crystal, space group, system, functional, remark, result, expt.
BWO, #41, -4.5% equibiaxial strain in (001), DFT (PBEsol), -, mean atomic volume 12.9 Å^3/atom, "unstrained Bi2WO6 (Pca21): volume = 13.53 Å³/atom (296 K, diffraction)"
C₂₀H₁₇N₃O₃, #1, P = 1 GPa, HSE06+D3(BJ), doubtful: the cell isn't fully relaxed, calculated lowest direct band-gap energy E_dir 4.243 eV, -
TaNb7, I4/mmm, -, HISS+SOC, -, mean atomic volume 17.9 Å^3/atom, -
CaCePd₂As₂, #51, -, PET-OMat-S (machine-learned potential), -, E_f -1.06 eV per atom, -
Rh₄CoPtAl₆, #123, -, r2SCAN meta-GGA, -, density of states within about 0.4 eV of the Fermi energy 0.287 states/eV per atom; spin polarization near E_F 10.51 %; largest local magnetic moment (spin contribution) 0.632 μ_B, -
CsCr₅Se₈, #12, P = 2 GPa, TASK, -, largest local magnetic moment (spin contribution) 3.464 μ_B, -
Ru2Pt7, P-31m, -, SevenNet-0 (machine-learned potential), without LO-TO splitting, highest Γ-point phonon frequency 194 cm-1, -
CsLaPbF₆, #150, "P3 chemical order, 40% hetero-pairs", HSE06+BSE, doubtful, lowest direct exciton binding energy 0.961 eV; optical gap (lowest bright exciton) 5.563 eV; n at 589 nm including e–h interaction 1.747, -
Ir₇Zn, #225, -, PET-MAD-S 1.6 (machine-learned potential), -, softest optical mode frequency at q = 0 (negative if unstable) 81.91 cm-1, -
CaNiSb₂, #129, -, PBEsol+SOC, -, calculated E_g 0.00 eV, -
In₂Cu₃SnSb₃, #8, -, TASK, -, calculated E_g 0.00 eV, -
MnAu5Sb, P4/mmm, -, DFT (PBEsol), -, mean atomic volume 18.8 Å^3/atom, -